Calculated properties

Crystal	Space group	System	observed	Method	Remark	Result
Eu4LiB3N6	Im-3m	-	-	PBE+U	-	magnetic moment per atom 2.00 Bohr magnetons per atom
Nb5Ta3N8	P3m1	uniaxially strained by +1.5% along [0001]	-	r2SCAN meta-GGA	-	density of states within about 0.4 eV of the Fermi energy 0.071 states/eV per atom; total energy per atom referenced to zero strain 5.636 meV/atom; uniaxial stress (+ tensile, − compressive) 11.32 GPa
GaBN2	Pmm2	-	-	r2SCAN meta-GGA	doubtful: it includes the strain energy of another functional's geometry	E_f -0.41 eV atom⁻¹
w-boron nitride	P63mc	-	BN (hexagonal layered (hBN), P63/mmc): size of the birefringence 0.9 (single crystal, at 250 nm, optically negative, imaging spectroscopic ellipsometry); BN (phase not stated): electronic permittivity 4.5 (optical dielectric constant), refractive index 2.1 (long-wavelength electronic limit)	r2SCAN meta-GGA	-	lowest zone-center optical phonon frequency (negative if imaginary) 487.2 cm-1; ⟨ε∞⟩ 4.461; polarization-averaged long-wavelength refractive index 2.112; ne − no 0.035